{"compound": "Co2GaSn", "space_group": "P4/mmm", "method": "DFT-PBE", "density of electronic states g(E) within roughly 0.2 eV on either side of the Fermi level [states/eV per atom]": 0.433, "average vF [10⁵ m/s]": 4.690, "spin polarization around the Fermi energy [%]": 19.10, "largest local magnetic moment (spin contribution) [μB]": 0.736}
{"compound": "MgZn5O6", "space_group": "R3, rhombohedral", "system": "Al_Zn defect (site 1 of 3), 1/20 substitution", "method": "DFT (LDA)", "energy of substitution [eV]": -3.0}
{"compound": "Na2Be2O3", "space_group": "P2_1/c, monoclinic", "system": "(001) face, 7.4-Å-thick slab", "method": "DFT-r2SCAN", "mean nearest-neighbor separation [Å]": 1.770, "height difference between the highest and lowest nuclei in the film [Å]": 6.594, "minimum nearest-neighbour distance [Å]": 1.521}
{"compound": "PbGe3Se4", "space_group": "I4/mmm, tetragonal", "method": "DFT (LDA)", "formation energy from the elements [eV per atom]": -0.3}
{"compound": "Cr2AlB2 MAB phase", "system": "Zn_Al defect, 1/5 substitution", "method": "DFT-PBE", "density of electronic states g(E) within roughly 0.4 eV on either side of the Fermi level [states/eV per atom]": 0.588}
{"compound": "SiC (silicon carbide)", "space_group": "R-3m, rhombohedral", "method": "DFT-PBE", "V/N [Å³/atom]": 11, "measured": "SiC (R3m): volume 10.34 Å³/atom (diffraction)"}
{"compound": "ZnH2O2", "system": "2D form", "method": "HSE06@PBE", "calculated widest gap in the density of states around EF [eV]": 4.259, "calculated HOMO-LUMO energy gap ΔEHL [eV]": 4.259}
{"compound": "WSSe", "space_group": "P-3m1, trigonal", "system": "2D form, layer count 4", "method": "DFT (LDA)", "directionally averaged hole effective mass (harmonic mean) [m_0]": 0.645}